- MgZn3STeSe2 in Pmm2: DFT (r2SCAN) average distance d_avg from Te to the 4 nearest atoms 2.684 Å
- TaPdIn in Cmcm: DFT (r2SCAN) atomic volume 17.7 Å³ per atom
- tetragonal intermetallic Mo2Co in I4/mcm, No. 140: hybrid DFT (HSE06) calculated band-gap energy 0.00 eV
- monoclinic vanadium tin platinum selenide VSnPtSe6 in Cm, No. 8: HSE06+D3(BJ) atomic volume 20.9 Å³ per atom
- monoclinic magnesium beryllium selenide MgBe2Se3 in Cc, No. 9: DFT (PBEsol) vt (polycrystal) 2.876 km/s, θD^el 354.1 K
- rhombohedral ScAgSSe in R3m, No. 160: DFT (r2SCAN) unit-cell parameter a 3.858 Å, c-axis length 20.85 Å, mass per unit volume 4.892 g cm⁻³, mean distance to the closest neighbouring atom 2.543 Å
- tetragonal intermetallic MgPd2Ag in P4/mmm, No. 123: DFT (PBEsol) (ρλ)_avg over directions 15.79 10⁻¹⁶ Ω m², ρ0λ within the basal plane 15.00 10⁻¹⁶ Ω m², c-axis resistivity scaling figure of merit (ρ0λ) 17.66 10⁻¹⁶ Ω m², Voigt-Reuss-Hill Poisson ratio ν_VRH 0.384
- CdI2-type SiS2: SevenNet-0+D3(BJ) (machine-learned potential) atomic volume 18.3 Å³ per atom; vs experimental value: SiS2 (I-42d): volume 21.34 Å³/atom (diffraction)
- trigonal GaAl2PAs2 in P3m1, No. 156, +2.4% biaxial strain in the (0001) plane: PBEsol on HSE06 bands with spin–orbit coupling spherically averaged electron mobility μn (300 K) 1770 cm²/Vs, average electron mobility in the strained plane at room temperature 2169 cm²/Vs, μe at room temperature (⊥ strained plane) 972.7 cm²/Vs, one-third of the trace of the hole mobility tensor at room temperature 243.5 cm²/Vs, average μh in the strain plane at room temperature 152.1 cm²/Vs, μh,⊥ (⊥ to strained plane, T = 300 K) 426.3 cm²/Vs
- monoclinic Sr2CdO2Br2 in C2/m, No. 12: DFT (r2SCAN) static dielectric constant ε0 10.7
- cubic ordered Zr0.5Hf0.5Ru in Fm-3m, No. 225, on the lattice of ZrNbRu2: DFT (r2SCAN) density of states within about 0.2 eV of the Fermi energy 0.186 states/eV per atom, average electron speed at the Fermi level 5.190 10⁵ m/s, free-carrier plasma energy averaged over all directions 4.467 eV, (ρλ)_avg over directions 19.49 10⁻¹⁶ Ω m²
- GaAl3N2As2 in Cmm2: DFT (PBEsol) density of states within about 0.4 eV of the Fermi energy 0.176 states/eV per atom
- MgZn3Te4 in P-43m: DD-RSH-CAM calculated band-gap energy 2.52 eV; vs experimental value: MgZn3Te4 (alloy, F-43m): band gap 2.4 eV (UV-vis-NIR transmittance)
- tetragonal calcium aluminum nitride Ca3AlN3 in P4/mmm, No. 123, +2% uniaxial strain along [001]: WC (remark: without LO-TO splitting) highest Γ-point phonon frequency 927 cm^-1
- LaRh2Zn3 in P6/mmm, -1% uniaxial strain along [1-100]: PET-MAD-S 1.6 (machine-learned potential) atomic volume 17.3 Å³ per atom
- tetragonal intermetallic Ti4IrAu in P4/mmm, No. 123: DFT (r2SCAN) phonon-induced electrical resistivity parallel to the basal plane at room temperature 39.01 uOhm cm, phonon-limited resistivity along the c axis at room temperature 92.69 uOhm cm, electron-phonon coupling constant λ 0.526, conduction-electron mean free path at room temperature 4.706 nm